{"formula": "Fe3(P2O7)2", "sg": "P21/c", "xc": "r²SCAN+U", "volume [Å³ per atom]": 12, "experimental value": "Fe3(P2O7)2 (Pnma): volume = 13.26 Å³/atom (293 K, diffraction)"}
{"formula": "Be4 Cd1 Te5", "sg": "I-4m2, #119", "xc": "r²SCAN+rVV10", "volume [Å³ per atom]": 25}
{"formula": "Li1 N1 Sr1", "sg": "P42/mmc, #131", "xc": "r²SCAN+rVV10", "volume [Å³ per atom]": 18}
{"formula": "Cd11 Na3", "sg": "Immm, #71", "xc": "r²SCAN+rVV10", "volume [Å³ per atom]": 24}
{"formula": "Au1 Ca3", "sg": "Pnma, #62", "xc": "r²SCAN+rVV10", "volume [Å³ per atom]": 32, "experimental value": "volume = 33.03 Å³/atom (diffraction)"}
{"formula": "LaTh4As5", "sg": "C2/m", "xc": "r2SCAN meta-GGA", "volume [Å³ per atom]": 28}
{"formula": "Ge1 Se8 V4", "sg": "I-4m2, #119", "xc": "r2SCAN meta-GGA", "volume [Å³ per atom]": 22}
{"formula": "Be4 Mg1 Ni5", "sg": "P4/mmm, #123", "xc": "r2SCAN meta-GGA", "volume [Å³ per atom]": 10}